| Formula | Symmetry | System | experiment | Functional | Remark | Result |
|---|---|---|---|---|---|---|
| TaNO | I41md | -4.5% biaxial strain in the (001) plane | - | PBEsol | - | lowest optical phonon at the zone centre (negative if imaginary) 74.32 cm⁻¹ |
| tetragonal AlAgSiTe$_4$ | I$\bar{4}$ | - | - | PET-MAD-S 1.6+D3(BJ) (machine-learned potential) | - | lowest optical phonon at the zone centre (negative if imaginary) 45.70 cm⁻¹; mean lattice thermal conductivity at 300 K 2.366 W/(m K); lattice thermal conductivity across the c axis at 300 K 2.319 W/(m K); lattice thermal conductivity along the c axis at 300 K 2.460 W/(m K); mean lattice thermal conductivity at 300 K with a single isotope of each element 2.403 W/(m K) |
| orthorhombic InZnPdZr | Imm2 | - | - | WC | - | density of states within about 0.4 eV of the Fermi level 0.374 states/eV per atom |
| trigonal PtZr$_2$S$_3$Se$_3$ | P3m1 | - | - | PBEsol | doubtful: the gap is so narrow that the bands may be inverted | electron effective mass 0.54 m_e |
| AgTaCl6 | R-3 | -0.75% biaxial strain in the (0001) plane | - | PBEsol | - | lowest optical phonon at the zone centre (negative if imaginary) 48.70 cm⁻¹ |
| rhombohedral AlIn$_6$P$_7$ | R3m | - | - | PBEsol | - | calculated band gap 0.79 eV |
| tetragonal SnAu$_2$Sc | P4/mmm | - | - | OFR2 | - | density of states within about 0.2 eV of the Fermi level 0.523 states/eV per atom; mean Fermi velocity 6.803 10⁵ m/s |
| hexagonal AgCu | P$\bar{6}$m2 | - | - | EAM (force field) | - | elastic constant C44 30.30 GPa; Poisson's ratio (Hill average) 0.366; longitudinal speed of sound in a polycrystal 4.064 km/s; transverse speed of sound in a polycrystal 1.866 km/s; elastic Debye temperature 254.2 K |
| orthorhombic AgRbH$_2$I$_4$ | I222 | - | - | r2SCAN+D3(BJ) | - | volume 33.3 Å³/atom |
| monoclinic SnIn$_3$Ag$_4$Sb$_4$ | Pm | - | - | optB88-vdW | - | calculated band gap 0.00 eV |
| tetragonal MnCuYGe$_2$ | I$\bar{4}$m2 | +1.5% uniaxial strain along [110], other dimensions held | - | r2SCAN | - | density of states within about 0.2 eV of the Fermi level 0.399 states/eV per atom; spin polarisation near the Fermi level -36.46 %; largest spin moment on one atom 3.680 μB; energy relative to the unstrained cell 1.953 meV/atom; uniaxial stress, positive in tension 2.365 GPa |
| orthorhombic ordered Zn$_{0.75}$Hg$_{0.25}$S | Amm2 | - | - | r2SCAN | - | density 4.921 g/cm³; mean distance to the nearest neighbour 2.349 Å; lattice constant a 3.903 Å; lattice constant b 9.321 Å; lattice constant c 9.739 Å; mean distance from Zn to its 4 nearest neighbours 2.356 Å |
| MgAu2Al | P4/mmm | - | - | r2SCAN | - | volume 16.6 Å³/atom |
| monoclinic In$_3$AlN$_2$PAs | Pm | - | - | r2SCAN | - | mean distance from In to its 2 nearest neighbours 2.234 Å; mean distance from Al to its 2 nearest neighbours 2.030 Å |
| cubic GaGd$_3$C | Pm$\bar{3}$m | - | - | r2SCAN | - | magnetic moment 4.25 μB/atom |
| orthorhombic SnHfO$_4$ | Cmmm | at 9 GPa | - | N12-SX | - | calculated band gap 4.69 eV |
| Na2GeN2 | I4/mmm | - | - | PBEsol | - | electron effective mass 0.28 m_e |
| monoclinic Sr$_2$PbO$_4$ (strontium orthoplumbate) | P2$_1$/m | at 4 GPa | Sr2PbO4 (orthorhombic Pbam) at ambient pressure: band gap 1.75 eV (powder, 300 K, UV-Vis diffuse reflectance) | evGW0@r2SCAN | - | calculated band gap 3.53 eV |
| AlIn3P4 | P-43m | -2% uniaxial strain along [111] | - | PBEsol | - | volume 23.8 Å³/atom |
| orthorhombic RuY$_2$Si | Amm2 | - | - | PBEsol | - | lowest optical phonon at the zone centre (negative if imaginary) 96.55 cm⁻¹ |
| rhombohedral In$_2$LuRbI$_6$ | R3 | - | - | HSE06 | - | calculated band gap 3.52 eV |
| hexagonal FeTe | P63/mmc | - | - | PBEsol | - | lowest optical phonon at the zone centre (negative if imaginary) 142.1 cm⁻¹ |
| rhombohedral VS$_2$ (vanadium(IV) sulfide) | R3m | -3.6% uniaxial strain along [1-100] | - | LDA | doubtful | lowest optical phonon at the zone centre (negative if imaginary) 231.5 cm⁻¹ |
| rutile ruthenium oxide | - | - | volume 10.45 Å³/atom (diffraction) | PET-OMat-S (machine-learned potential) | - | volume 10.6 Å³/atom |
| monoclinic SnPb$_2$BaTe$_4$ | P2/m | - | - | r2SCAN | doubtful | electron effective mass 0.15 m_e |
| tetragonal Ga$_2$CuTi | P4/mmm | - | - | HSE06 | - | elastic constant C13 82.71 GPa; elastic constant C33 213.0 GPa; elastic constant C44 82.16 GPa; Poisson's ratio (Hill average) 0.253; longitudinal speed of sound in a polycrystal 5.574 km/s; transverse speed of sound in a polycrystal 3.206 km/s |
| rhombohedral Zr$_4$CN$_3$ | R$\bar{3}$m | +3% shear strain between [0001] and [1-100] | - | r2SCAN+SOC | - | density of states within about 0.2 eV of the Fermi level 0.292 states/eV per atom |
| rhombohedral Zn$_3$Ca$_2$Si | R$\bar{3}$m | - | - | LDA | doubtful: it includes the strain energy of another functional's geometry | formation energy -0.33 eV/atom |
| cobalt triantimonide skutterudite | - | at 1.5 GPa | CoSb3 (Im-3) at ambient pressure: volume 23.69 Å³/atom (diffraction) | r2SCAN+rVV10 | - | volume 22.6 Å³/atom |
| tetragonal Ni$_4$FeGe$_3$ | P4/mmm | - | - | PET-OMat-S (machine-learned potential) | - | volume 12.6 Å³/atom |
| MgIn2SiO6 | R3 | - | - | MACE-MPA-0+D3(BJ) (machine-learned potential) | - | volume 10.5 Å³/atom |
| orthorhombic SrSc$_2$O$_4$ (strontium scandate) | Pnma | - | - | PBEsol | - | lowest optical phonon at the zone centre (negative if imaginary) 90.02 cm⁻¹ |